First-principles data

hexagonal Sr-Pd-Be compound SrPd3Be2 [P6/mmm] by PBEsol -> magnetic moment 0.00 μB per atom
12R-lead(II) iodide [R-3m] by rev-vdW-DF2 -> ΔHf -0.63 eV atom⁻¹; vs experiment: PbI2 (P-3m1): formation enthalpy -0.6063 eV/atom (standard enthalpy quoted from a thermochemical table)
tetragonal potassium beryllium titanium oxide K2BeTiO4 [I-4] by r2SCAN -> ΔHf -2.69 eV atom⁻¹
Mn2FeCoNi [Cmcm] by r2SCAN -> maximum magnetic moment on an individual atom 3.64 Bohr magnetons, magnetization 0.00 T, absolute spin polarisation at the Fermi level 0.0 %, min(E_non-FM) − EFM -79 meV per magnetic atom
orthorhombic Rb2SiSb2 [Ibam] by HSE06 -> calculated band gap Eg 1.15 eV
orthorhombic Hf-Al compound HfAl6 [Cmmm] by r2SCAN -> magnetic moment 0.00 μB per atom
tetragonal TaO(PO4) (tantalum oxyphosphate) [P4/n] by a symmetry test for piezoelectricity -> maximum energy harvesting figure of merit e31,f²/ε 0.0 GPa, hydrostatic piezoelectric coefficient dh 0.0 pC/N, maximum shear-mode piezoelectric charge coefficient 0.0 pC/N, k²_max (thickness-shear mode) 0.0 %
CaPtSi [P21/c] by r²SCAN, for the best-conducting or the mean polarisation -> lowest plasmon resonance energy (max-conductivity or avg. polarization) 14.53 eV
trigonal sodium europium tin fluoride NaEuSnF6 [P3] by r²SCAN+rVV10 -> ΔHf -3.28 eV atom⁻¹
orthorhombic titanium copper phosphide TiCuP [Pnma] by r²SCAN with the coupling to phonons -> r2SCAN Sommerfeld coefficient 1.60 mJ/(mol K²)
cubic Li-Mg-Hg-Cd compound LiMgHgCd [F-43m] by r2SCAN -> calculated density 7.44 g cm⁻³, cohesive energy per atom 1.42 eV atom⁻¹, density of states at the Fermi level 0.229 per eV per atom
orthorhombic sodium lithium bromide NaLiBr2 [Pmc21] by r2SCAN -> high-frequency dielectric constant 2.43, min. optical phonon freq. (Γ point) 29 cm⁻¹, highest Γ-point phonon frequency including LO–TO splitting 358 cm⁻¹, average polar-mode frequency ⟨ω⟩ 167 cm⁻¹
rhombohedral sodium lithium niobium nitride NaLiNb2N4 [R-3m] by r2SCAN -> ion-clamped dielectric constant (r²SCAN) 9.60
Rb2NbO3F [Cm] by r2SCAN -> volume 16.6 Å³ per atom
infinite-layer SrFeO2 [P4/mmm] by r²SCAN+rVV10 -> calculated density 5.37 g cm⁻³, formation energy ΔEcp relative to the most competing phases 72 meV per atom, cohesive energy per atom 5.43 eV atom⁻¹
LuMn2B6 [Immm] by a learned potential, Reuss's bound at 300 K, on a structure that the potential relaxed and DFT didn't -> MLIP-predicted bulk modulus (Reuss average) at 300 K 211.6 GPa
orthorhombic Bi2HgSe2Cl4 [Pnnm] by r2SCAN -> ΔHf -0.84 eV atom⁻¹
GaAlF4 [P4/mmm] by HSE06 -> calculated band gap Eg 4.98 eV
YAgMgS3 [P3m1], gap: HSE06, wavelength: 589, thickness: 500 by PBEsol with independent particles and HSE06's gap -> polarization anisotropy of the absorption onset 0.05 eV, α(589 nm) 0.00 per μm, theoretical maximum solar cell efficiency for a film 500 nm thick 2.4 %, independent-particle electronic dielectric constant 5.85, Abbe no. 12.6
orthorhombic AgReO4 (silver perrhenate) [Pnma] by r²SCAN+rVV10 -> calculated density 6.82 g cm⁻³, formation energy ΔEcp relative to the most competing phases 33 meV per atom, cohesive energy per atom 5.15 eV atom⁻¹; vs experiment: AgReO4 (I41/a): density 7.05 g/cm³ (298 K)
monoclinic TlZnMoO4(OH) [P21] by r2SCAN -> ion-clamped dielectric constant (r²SCAN) 3.78
LuO(OH) [P21/m] by HSE06 -> calculated band gap Eg 5.63 eV
orthorhombic KIBr2Cl2 [Fmmm] by r²SCAN+rVV10 -> magnetic moment 0.00 μB per atom
trigonal K3Nb3O6(BO3)2 [P31m] by r²SCAN, of the electrons alone, at long wavelengths -> birefringence 0.006, RI 2.034